Computed values

crystal; symmetry; case; method; remark; result; experimental value
Fr6 S1 Se1 Te2; P3, trigonal; -; TM; -; formation energy -1.0 eV per atom; -
Pb7 Se8 Sn1; Fm-3m, cubic; -; GW (G0W0 from r2SCAN); -; calculated band gap 0.2 eV; -
Fe1 Ga2 Si1; P63/mmc, hexagonal; (0001) biaxial strain, ε∥ = -3.6%, ε⊥ = 0; vdW-DF3-opt1; -; calculated band gap 0.0 eV; -
Ti2ZnPb; P4/mmm; on the lattice of Ti2ZnGa; PET-MAD-S 1.6 (machine-learned potential); -; lowest optical phonon at the zone centre (negative if imaginary) 161.5 cm⁻¹; -
Ba2CuAuO4; P4/mmm; -2% biaxial strain in the (100) plane; HSE06 hybrid DFT; "doubtful: the cells may be in different spin or electronic states, so their differences needn't come from the stated change; without LO-TO splitting"; highest zone-center phonon frequency 604 cm⁻¹; -
Ta2NbSi3C6; P3m1; -; DFT (PBEsol); -; lowest optical phonon at the zone centre (negative if imaginary) 40.27 cm⁻¹; -
Ga1 Mg1 Ru1; Pmmm, orthorhombic; -; HISS; -; bulk modulus 115 GPa; -
Ca3 Se4 Sn1; Pm-3m, cubic; -; PET-OMAD-S (machine-learned potential); -; volume 26 Å³ per atom; -
As1 Ba1 Na1; F-43m, cubic; -; vdW-DF-C09; -; mean electron effective mass 0.20 electron masses; -
Ca1 O4 Sr3; Pm-3m, cubic; +0.5% uniaxial deformation along [001]; r2SCAN meta-GGA; -; volume 17 Å³ per atom; -
Ge2 La1 Pd1 Si1; I4mm, tetragonal; -; r2SCAN+rVV10+SOC; -; volume 19 Å³ per atom; -
Al6 As3 P2 Sb1; P-4m2, tetragonal; -; PET-OMAD-S+D3(BJ) (machine-learned potential); -; lowest optical phonon at the zone centre (negative if imaginary) 53.31 cm⁻¹; -
Si4 Sn1; Imma, orthorhombic; -; DFT (PBEsol); -; bulk modulus 80 GPa; -
Ag1 Pt1 Si2 Sr1; I-4m2, tetragonal; -; HSE06 hybrid DFT; -; "elastic constant C33 169.9 GPa; elastic constant C44 59.01 GPa; Poisson's ratio (Hill average) 0.292; longitudinal speed of sound in a polycrystal 4.628 km/s; transverse speed of sound in a polycrystal 2.506 km/s; elastic Debye temperature 311.7 K"; -
Bi1 S5 Sb1 Sn2; R3m, rhombohedral; -; rVV10; without LO-TO splitting; highest zone-center phonon frequency 262 cm⁻¹; -
O3-LiMoO2; -; -; HSE06 hybrid DFT; without LO-TO splitting; highest zone-center phonon frequency 680 cm⁻¹; -
In1 Mo1 Zn2; P4/mmm, tetragonal; -; DFT (PBEsol); -; "density of states within about 0.2 eV of the Fermi level 0.605 states/eV per atom; Drude plasma energy (mean over directions) 6.818 eV; Drude plasma energy (in the basal plane) 7.404 eV; Drude plasma energy (along c) 5.462 eV; resistivity times mean free path, ρλ (mean over directions) 8.112 10⁻¹⁶ Ω m²; resistivity times mean free path, ρλ (in the basal plane) 7.159 10⁻¹⁶ Ω m²"; -
TiSiO4 (titanium orthosilicate); I-4, tetragonal; (001) biaxial strain, ε∥ = +3%, ε⊥ = 0; DFT-LDA; -; calculated smallest direct gap 3.984 eV; -
zinc-blende BP; F-43m; -1% uniaxial strain along [110]; DFT (PBEsol); -; "lowest optical phonon at the zone centre (negative if imaginary) 810.8 cm⁻¹; mean electronic relative permittivity 9.337; long-wavelength refractive index (mean over directions) 3.056"; unstrained BP (zincblende, F-43m): electronic permittivity 8.6, refractive index 3.1 (visible range)
Nb1 Pt3 Ta1; Cmcm, orthorhombic; -; DFT (PBEsol); -; volume 16 Å³ per atom; -
Mg1 O6 Sn1 Ti1 Zn1; R3, rhombohedral; -; SG4; -; hole mass (harmonic mean over directions) 1.487 m_e; -
TiTa7; P4/mmm; on the lattice of TiMo7; SevenNet-l3i5 (machine-learned potential); -; lowest optical phonon at the zone centre (negative if imaginary) 95.14 cm⁻¹; -
Hg1 In4 S1 Sb4; R3m, rhombohedral; -; SevenNet-0+D3(BJ) (machine-learned potential); -; "elastic constant C44 6.52 GPa; Poisson's ratio (Hill average) 0.402; longitudinal speed of sound in a polycrystal 2.973 km/s; transverse speed of sound in a polycrystal 1.204 km/s; elastic Debye temperature 126.0 K"; -
Pb2BiNbO6; P4/mmm; -; r2SCAN meta-GGA; -; "density 8.879 g/cm³; mean distance to the nearest neighbour 2.234 Å; lattice constant a 4.239 Å; lattice constant c 8.453 Å; mean distance from the Bi site to its 6 nearest neighbours 2.183 Å"; -
S1 Sr3 Te2; P-3m1, trigonal; -; DFT-LDA; -; "hole mass (harmonic mean over directions) 0.363 m_e; shear modulus (Hill average) 27.08 GPa; Young's modulus (Hill average) 67.53 GPa; elastic constant C11 77.47 GPa; elastic constant C12 23.60 GPa"; -
Ca1 Ir1 Pd1; Imma, orthorhombic; -; LAK; -; density of states within about 0.2 eV of the Fermi level 0.504 states/eV per atom; -
L12 PtCu3; -; (001) in-plane biaxial strain of +2.4%; r2SCAN meta-GGA; -; "density of states within about 0.2 eV of the Fermi level 0.422 states/eV per atom; mean Fermi velocity 6.235 10⁵ m/s; energy relative to the unstrained cell 6.261 meV/atom; mean in-plane stress, positive in tension 3.140 GPa"; -
SrPdMg; P-6m2; on the lattice of SrPdIn; vdW-DF3-opt1; -; calculated band gap 0.0 eV; -
SiC (carborundum); P3m1, trigonal; (11-20) in-plane biaxial strain of +1.5%; r2SCAN+D3(BJ)-ATM; -; volume 11 Å³ per atom; unstrained SiC (24-layer polytype, R3m): volume 10.37 Å³/atom (diffraction)
MnFe2Ni; R-3m; -; MEAM (force field); -; bulk modulus 166 GPa; -
CdI2-type silicon(IV) sulfide; P-3m1, trigonal; -; r2SCAN+rVV10; -; volume 18 Å³ per atom; SiS2 (I-42d): volume 21.34 Å³/atom (diffraction)
Ga4AlInN2As4; P1; -; HSE06 hybrid DFT; -; formation energy -0.3 eV per atom; -